Calculated properties

GGA-PBEsol run on InAl3N2As2 in Cm, monoclinic finished: lowest zone-center optical phonon frequency (negative if imaginary) = 31.47 cm^-1
EAM (force field) run on Pd9AgAu2 in P-3m1 finished: polycrystalline transverse sound velocity = 1.788 km/s, Debye temperature (elastic) = 242.7 K
r²SCAN run on Au3NbSe2STe in Cm, monoclinic finished: cell volume per atom = 27.9 Å³/atom
r²SCAN run on LaAlSeS in Pm, monoclinic finished: lowest zone-center optical phonon frequency (negative if imaginary) = 121.2 cm^-1
TASK run on In3GaAl2N6 in P3m1, trigonal finished: electron effective mass m* = 0.18 m_e
r²SCAN run on CaO2 in I41/amd finished: density = 2.361 g/cm³, mean NN distance = 2.031 Å, unit-cell parameter a = 3.695 Å, c-axis length = 14.85 Å, minimum pair distance r_min around Ca sites = 2.178 Å [experiment: CaO2 (I4/mmm): density 3.23 g/cm³]
HSE run on Mo2RhIr in Pmmm (remark: doubtful) finished: density of states N(E) averaged over approximately EF ± 0.2 eV = 0.401 states/eV per atom
r²SCAN run on CuNiO2 in C2/m (remark: doubtful) finished: unit-cell parameter a = 5.423 Å, cell parameter along the b axis = 2.820 Å, c-axis length = 5.569 Å, density = 6.716 g/cm³, mean NN distance = 1.985 Å, cell angle beta (conventional cell) = 116.4 deg
GGA-PBEsol run on Na4ZnP2 in R-3m, rhombohedral finished: hole effective mass mh* harmonically averaged over directions = 0.819 m_e, G_Hill = 12.97 GPa, E_VRH = 33.30 GPa, elastic stiffness constant C11 = 50.06 GPa, elastic stiffness constant C12 = 12.47 GPa, elastic stiffness constant C13 = 10.25 GPa
HSE run on Ti4Ga2CN in P-3m1 finished: theoretical band gap Eg = 0.00 eV
GGA-PBEsol run on K2RbSc3S6 in Cm, monoclinic finished: lowest zone-center optical phonon frequency (negative if imaginary) = 89.53 cm^-1, mean electronic dielectric constant ε∞ = 5.805, n∞ (orientational average) = 2.409
r²SCAN run on InGa3Al2N6 in P3m1 finished: cell volume per atom = 11.7 Å³/atom
rVV10 run on WZrMo2S8 in P-6m2, hexagonal (remark: without LO-TO splitting) finished: highest phonon wavenumber at q = 0 (without LO–TO splitting) = 425 cm^-1
HSE run on hexagonal iron germanide in P6/mmm, hexagonal, -3.6% uniaxial strain along [1-100], other dimensions held (remark: without LO-TO splitting) finished: highest phonon wavenumber at q = 0 (without LO–TO splitting) = 345 cm^-1 [experiment: unstrained FeGe (cubic B20, P213): highest zone-centre phonon 290 cm⁻¹ (single crystal, far-infrared reflectivity)]
GGA-PBEsol run on VAu3 in P4/mmm, tetragonal (remark: not the ground state; doubtful) finished: lowest zone-center optical phonon frequency (negative if imaginary) = 60.50 cm^-1
PBEsol on HSE06 bands with spin–orbit coupling run on GaAl2BP4 in P3m1, trigonal finished: directionally averaged electron mobility at 300 K = 142.6 cm2/V·s, basal-plane component of the electron mobility tensor at 300 K = 205.2 cm2/V·s, mobility of electrons parallel to the c axis at T = 300 K = 17.35 cm2/V·s, directionally averaged electron mobility in the plane of the applied strain at T = 300 K = 205.2 cm2/V·s, out-of-plane electron mobility at 300 K under in-plane strain = 17.35 cm2/V·s, isotropically averaged hole mobility (T = 300 K) = 140.1 cm2/V·s
AM05 run on MnPt2Ni9 in P-3m1, trigonal (remark: doubtful: it includes the strain energy of another functional's geometry) finished: formation energy per atom = -0.06 eV atom⁻¹
r²SCAN run on RbCu2VS4 in Ama2, orthorhombic (remark: without LO-TO splitting) finished: highest phonon wavenumber at q = 0 (without LO–TO splitting) = 484 cm^-1
MACE-MPA-0 (machine-learned potential) run on BaIrCuZn in R3m finished: lowest zone-center optical phonon frequency (negative if imaginary) = 42.77 cm^-1
r²SCAN run on Pb3CdSnS5 in R3m, rhombohedral (remark: doubtful) finished: electron effective mass m* = 0.28 m_e
HSE run on In3Al2P4Sb in Imm2, orthorhombic, +1.6% uniaxial strain along [100], other dimensions held (remark: without LO-TO splitting) finished: highest phonon wavenumber at q = 0 (without LO–TO splitting) = 408 cm^-1
GGA-PBEsol run on ScSn in Cmcm, orthorhombic finished: cell volume per atom = 23.0 Å³/atom
PET-OMat-S (machine-learned potential) run on GaAlB2N4 in Pm, monoclinic, +3% biaxial strain in the (010) plane finished: strain-induced change in total energy = 28.21 meV/atom, mean in-plane stress σ∥ (positive = tensile) = 17.24 GPa
SOGGA run on cesium nitrate in Pmmn, orthorhombic, -1% biaxial strain in the (100) plane finished: lowest zone-center optical phonon frequency (negative if imaginary) = 40.22 cm^-1, mean electronic dielectric constant ε∞ = 2.576, n∞ (orientational average) = 1.605 [experiment: unstrained CsNO3 (hexagonal, P31): refractive index 1.55]